DFT results

HSE06 run on Mo2RuNi (space group #123) (remark: doubtful: it includes the strain energy of another functional's geometry) finished: E_f = 0.03 eV/atom
LDA run on Sn2GeSTe2 (space group #156) finished: hole effective mass (harmonic mean over directions) = 0.274 m_e
r2SCAN run on LaPdSi (space group #187) finished: density ρ = 6.709 g/cm³, mean nearest-neighbour distance = 2.722 Å, unit cell dimension a = 4.236 Å, unit-cell parameter c = 4.355 Å, average of the 3 shortest interatomic distances from the Si site = 2.445 Å
PBEsol run on MgAg2SiS4 (space group I-42m), on the lattice of MgAg2GeS4 finished: minimum optical phonon frequency ω_min at the Γ point (imaginary modes negative) = 54.24 1/cm, relative permittivity ε_r (electronic contribution, averaged over directions) = 6.109, long-wavelength index of refraction (isotropic average) = 2.472
PBEsol+SOC run on rock-salt InSe, +0.75% biaxial strain in the (001) plane (remark: doubtful: the k-mesh, or the interpolation on it, may be too coarse; without LO-TO splitting) finished: highest optical phonon frequency at Γ = 109 1/cm; vs observed: unstrained InSe (gamma (layered), R3m): highest zone-centre phonon = 227 cm⁻¹ (Raman)
r2SCAN run on Lu2InSn3O6 (space group #12) finished: unit cell dimension a = 5.773 Å, cell parameter along the b axis = 9.993 Å, unit-cell parameter c = 7.061 Å, density ρ = 7.771 g/cm³, mean nearest-neighbour distance = 2.228 Å, interaxial angle β in the conventional cell = 105.8 degrees
HSE06 run on SrZrO3 (space group #74) finished: calculated lowest direct bandgap = 5.308 eV
HSE06 run on RuCoNiAl3 (space group #99), -1% biaxial strain in the (001) plane finished: calculated bandgap = 0.00 eV
PBEsol run on ordered InAs0.2Sb0.8 (space group #82) finished: calculated bandgap = 0.00 eV
optB88-vdW run on LaRhP (space group #109), -2.4% uniaxial strain along [110], other dimensions held finished: N(E) within ~0.2 eV of E_F = 0.541 states/eV per atom, E_strained − E_unstrained = 6.567 meV per atom, applied uniaxial stress (σ > 0 for tension) = -4.375 GPa
PBEsol run on PdF4 (space group I41md) finished: E_f = -1.19 eV/atom
MACE-MPA-0 (machine-learned potential) run on SrNiH6 (space group R-3m) finished: minimum optical phonon frequency ω_min at the Γ point (imaginary modes negative) = 79.30 1/cm
LDA run on CuScSe2 (space group #123) finished: E_f = -0.97 eV/atom
PBEsol run on B3 AlSb, -3% uniaxial strain along [111] finished: minimum optical phonon frequency ω_min at the Γ point (imaginary modes negative) = 315.4 1/cm, directionally averaged lattice thermal conductivity κ_L at 300 K = 38.52 W/m·K, lattice thermal conductivity perpendicular to the c axis at 300 K = 39.21 W/m·K, c-axis lattice thermal conductivity at 300 K = 37.15 W/m·K, orientation-averaged phonon thermal conductivity at 300 K for isotopically pure material = 39.29 W/m·K; vs observed: AlSb (F-43m): thermal conductivity = 60 W/(m K) (298 K, undoped); unstrained AlSb (F-43m): thermal conductivity = 0.57 W/(cm K) (300 K, lattice part), thermal conductivity = 56 W/(m K) (300 K)
PBEsol run on InGaAl2P4 (space group #82) finished: volume per atom = 21.5 Å³/atom
HSE06 run on MgCu2SnSe3Te (space group Cm) finished: calculated lowest direct bandgap = 0.945 eV, hole effective mass (harmonic mean over directions) = 0.303 m_e